| compound | symmetry | functional | remark | K/μ | longitudinal acoustic velocity [km/s] | v$_{t}$ [km/s] | mean sound speed [km/s] | Debye temperature T$_{D}$ [K] | minimum lattice thermal conductivity κ$_{min}$ [W m-1 K-1] | lab value |
|---|---|---|---|---|---|---|---|---|---|---|
| C1 Ni1 Pd1 Y2 | P4/mmm, no. 123 | r2SCAN | metallic, and in good metals electrons carry most of the heat | 2.16 | 5.38 | 2.88 | 3.22 | 367 | 0.91 | - |
| O1 P1 Sm1 Zn1 | R$\bar{3}$m, no. 166 | r2SCAN | - | 1.80 | 5.43 | 3.07 | 3.41 | 394 | 0.97 | - |
| As2 Co2 Y1 | I4/mmm, no. 139 | r2SCAN | metallic, and in good metals electrons carry most of the heat | 1.82 | 5.48 | 3.09 | 3.43 | 408 | 1.0 | - |
| Pt1 S3 Y4 | Cmmm, no. 65 | r2SCAN | metallic, and in good metals electrons carry most of the heat | 1.82 | 4.92 | 2.77 | 3.08 | 327 | 0.74 | - |
| B2 In1 O6 Y1 | R$\bar{3}$, no. 148 | r2SCAN | - | 2.40 | 7.22 | 3.74 | 4.19 | 557 | 1.6 | - |
| Ir2 La1 Mg3 Rh1 Y2 | Amm2, no. 38 | r2SCAN | metallic, and in good metals electrons carry most of the heat | 2.56 | 4.22 | 2.14 | 2.39 | 258 | 0.62 | - |
| Cu1 Te2 V1 | P2$_{1}$/m, no. 11 | r2SCAN | metallic, and in good metals electrons carry most of the heat | 1.63 | 3.91 | 2.27 | 2.52 | 264 | 0.58 | - |
| Sr3AlSbO7 | I4mm | r2SCAN | - | 1.57 | 6.38 | 3.74 | 4.15 | 524 | 1.4 | - |
| Ru3 Y4 | I$\bar{4}$3m, no. 217 | r2SCAN | metallic, and in good metals electrons carry most of the heat | 2.39 | 4.64 | 2.40 | 2.69 | 287 | 0.67 | - |
| Cu1 K1 Pu1 S3 | Cmcm, no. 63 | r2SCAN | - | 1.91 | 3.39 | 1.88 | 2.10 | 217 | 0.48 | - |
| CoNi3 | Pmm2 | r2SCAN | metallic, and in good metals electrons carry most of the heat | 2.59 | 6.05 | 3.05 | 3.42 | 464 | 1.4 | - |
| La5In4Al | P4/mmm | r2SCAN | metallic, and in good metals electrons carry most of the heat | 2.26 | 3.56 | 1.88 | 2.10 | 200 | 0.42 | - |
| AgInTe2 | Pna21 | r2SCAN+rVV10 | - | 3.31 | 3.22 | 1.50 | 1.68 | 156 | 0.33 | AgInTe2 (I-42d): longitudinal speed of sound 3.12 km/s (at room temperature, by ultrasonic pulse-echo, on a polycrystal), transverse speed of sound 1.504 km/s (polycrystal, 295 K, ultrasonic pulse-echo), mean speed of sound 1.704 km/s (polycrystal); AgInTe2 (chalcopyrite, I-42d): Debye temperature 156 K (calorimetric, 0 K value, low-temperature specific heat) |
| Ba1 Sn3 Sr1 | Cmcm, no. 63 | r2SCAN | metallic, and in good metals electrons carry most of the heat | 2.18 | 3.21 | 1.71 | 1.91 | 172 | 0.34 | - |
| stannite Ag2CdGeSe4 | I-42m | r2SCAN+rVV10 | - | 4.58 | 3.53 | 1.45 | 1.64 | 165 | 0.41 | - |
| Ge4 Ni1 Y2 | Amm2, no. 38 | r2SCAN | metallic, and in good metals electrons carry most of the heat | 1.65 | 5.02 | 2.91 | 3.23 | 358 | 0.84 | - |